DFT results

DD-RSH-CAM predicts that KRbLaYTe4 (P2/m, monoclinic) (+0.8% (001) biaxial strain) has a theoretical energy band gap of 2.6 eV.
hybrid DFT (HSE06) gives Cs2AuCdI (P4/nmm) (at 2 GPa) a theoretical energy band gap of 0.0 eV.
hybrid DFT (HSE06) predicts that Cs2SnHgBr6 (R-3, rhombohedral) has a theoretical energy band gap of 0.8 eV.
HSE03 predicts that Ca2Mg2AsS2Cl (Imm2) has a theoretical energy band gap of 2.4 eV.
HSE12s+SOC predicts that LaPdGeP (P4/nmm, tetragonal) has a theoretical energy band gap of 0.0 eV.
hybrid DFT (HSE06) gives LaCuSi2 (R-3m, rhombohedral) a theoretical energy band gap of 0.0 eV.
HSEsol gives Hg2CdSeTe2 (Cm, monoclinic) (same cell size and shape as Hg2ZnSeTe2) a theoretical energy band gap of 0.3 eV.
RS-DDH gives AuIrS2 (R-3m, rhombohedral) a theoretical energy band gap of 1.7 eV.
DFT (PBEsol) gives Ba3SrCu2O4Se2 (I4mm, tetragonal) a theoretical energy band gap of 0.0 eV.
DFT (LDA) gives Zn3Ga2Se6 (R3, rhombohedral) a theoretical energy band gap of 1.1 eV.
hybrid DFT (HSE06) gives HfSc3Ni2 (Fmm2, orthorhombic) a theoretical energy band gap of 0.0 eV.
HSE12+SOC predicts that Pd2AuZn (Cmmm) has a theoretical energy band gap of 0.0 eV.
TASK predicts that CsK2Br3 (Immm) (at 6 GPa) has a theoretical energy band gap of 7.1 eV.
hybrid DFT (HSE06) gives AlB2-type ScB2 (P6/mmm) (+3% uniaxial strain along [0001]) a theoretical energy band gap of 0.0 eV. Experimentally, unstrained ScB2 (P6/mmm) has a band gap of 0 eV (a metal, no gap).
TASK gives KZnHgGaSe4 (I-4) a theoretical energy band gap of 1.3 eV.
HLE16 gives MnAlPb (Pnma, orthorhombic) a theoretical energy band gap of 0.0 eV.
DFT (PBEsol) predicts that AlIn3N2PAs (P1) (-1% uniaxial strain along [001]) (remark: doubtful: the gap is so narrow that the bands may be crossed or inverted) has a theoretical energy band gap of 0.1 eV.
DSH+SOC gives NaAg4Br5 (I4/mmm, tetragonal) a theoretical energy band gap of 3.3 eV.
HSE06+D3(BJ) gives Al4Se4BrClI2 (P1) (on the lattice of Al4Te4BrClI2) a theoretical energy band gap of 2.7 eV.
hybrid DFT (HSE06) predicts that GaAl3N4 (C2/m, monoclinic) (-3% (001) biaxial strain) has a theoretical energy band gap of 4.6 eV. Experimentally, Al0.75Ga0.25N (alloy, wurtzite, P63mc) has a band gap of 5.25 eV (film, 300 K, deep-UV photoluminescence).
DFT (r2SCAN) gives Nb4AsP3 (Pmm2) a theoretical energy band gap of 0.0 eV.
evGW@r2SCAN gives SrGa2P2 (P63/mmc, hexagonal) a theoretical energy band gap of 0.7 eV.
hybrid DFT (HSE06) gives moncheite (PtTe2) (-1.6% (0001) biaxial strain) a theoretical energy band gap of 0.0 eV. Measurements on PtTe2 (1T monolayer, P-3m1) find a band gap of 0.51 eV (monolayer, film, scanning tunneling spectroscopy).
vdW-DF3-opt1 gives La4AsPI4 (C2/m, monoclinic) a theoretical energy band gap of 0.0 eV.
MS-PBEl predicts that InO (Immm, orthorhombic) has a theoretical energy band gap of 0.6 eV.
DFT (PBEsol) predicts that GaNbO4 (C2/m, monoclinic) (+1.5% (010) biaxial strain) has a theoretical energy band gap of 3.6 eV.
r2SCAN-L predicts that ZrS3 (P21/m) (+1.5% uniaxial strain along [010]) has a theoretical energy band gap of 1.5 eV. Measurements on unstrained ZrS3 (P21/m) find an optical gap of 2.0 eV (rounded literature value).
DFT (PBEsol) gives ScAgGa (Imm2, orthorhombic) a theoretical energy band gap of 0.0 eV.
DFT (r2SCAN) gives ScInTe3 (P21/m, monoclinic) a theoretical energy band gap of 0.9 eV.
OFR2 gives Rb2PtS2 (Immm, orthorhombic) a theoretical energy band gap of 1.3 eV.
hybrid DFT (HSE06) predicts that Na2BeGeSe3S (P1, triclinic) (-0.75% (001) biaxial strain) has a theoretical energy band gap of 3.2 eV.
DFT (PBEsol) predicts that HfZr2Zn3 (P4/mmm, tetragonal) has a theoretical energy band gap of 0.0 eV.